{"compound": "NiWF6", "space_group": "R-3", "method": "rVV10", "magnetic moment per atom [μ_B/atom]": 0.00}
{"compound": "CrSnO2", "space_group": "P6_3/mmc", "system": "(11-20) biaxial strain, ε = +1.5%", "method": "HSE06", "magnetic moment per atom [μ_B/atom]": 0.74}
{"compound": "Sr2MnTeO6", "space_group": "Fm-3m", "method": "PBEsol", "remark": "not the ground state", "magnetic moment per atom [μ_B/atom]": 0.50}
{"compound": "TaCo2Al", "space_group": "Fm-3m", "system": "-2.25% uniaxial strain along [110], other dimensions held", "method": "mBEEF", "magnetic moment per atom [μ_B/atom]": 0.50, "measured": "unstrained TaCo2Al (Fm-3m): saturation moment per atom 0.375 μB"}
{"compound": "TaCoIrAl", "space_group": "Pmmm", "method": "PBEsol+SOC", "magnetic moment per atom [μ_B/atom]": 0.14}
{"compound": "Mn3Fe5", "space_group": "R32", "method": "AM05", "magnetic moment per atom [μ_B/atom]": 2.39}
{"compound": "Y2CrN", "space_group": "R-3m", "system": "(0001) plane strained biaxially by +3%, remaining dimensions unchanged", "method": "PBEsol", "magnetic moment per atom [μ_B/atom]": 0.83}
{"compound": "Fe3SnAl2", "space_group": "P4/mmm", "system": "lattice parameters set to Fe3GaAl2 values", "method": "LDA", "magnetic moment per atom [μ_B/atom]": 0.17}
{"compound": "rhombohedral FeF3", "space_group": "R-3c", "method": "r2SCAN+SOC", "remark": "not the ground state", "magnetic moment per atom [μ_B/atom]": 1.25}
{"compound": "Na2Rh", "space_group": "Fm-3m", "method": "r2SCAN+SOC", "magnetic moment per atom [μ_B/atom]": 0.30}
{"compound": "MgPt2Ni", "space_group": "Cmmm", "system": "[010], [100] shear strain component = +6.75%", "method": "HSE06", "magnetic moment per atom [μ_B/atom]": 0.40}
{"compound": "FeLa2TiO6", "space_group": "P21/c", "method": "r2SCAN+rVV10", "magnetic moment per atom [μ_B/atom]": 0.40}
{"compound": "MnGaO3", "space_group": "P63/mmc", "method": "PBEsol", "magnetic moment per atom [μ_B/atom]": 0.80}
{"compound": "Li4IrO4", "space_group": "C2/m", "method": "PBEsol+SOC", "remark": "not the ground state", "magnetic moment per atom [μ_B/atom]": 0.29}
{"compound": "CrCuTe4", "space_group": "P2/m", "system": "(100) plane strained biaxially by +3%, remaining dimensions unchanged", "method": "LDA", "magnetic moment per atom [μ_B/atom]": 0.45}
{"compound": "CoNiZn2", "space_group": "P4/mmm", "method": "LDA", "magnetic moment per atom [μ_B/atom]": 0.21}